DFT results

Calculations on Ni3Sr [No. 166] with DFT-r2SCAN yield a volume per atom of 15.4 Å³/atom.
With r2SCAN+rVV10, we obtain for CdBaS2 [No. 62] a volume per atom of 26.3 Å³/atom. When CdBaS2 (Pnma) is measured, the volume is 26.38 Å³/atom (diffraction).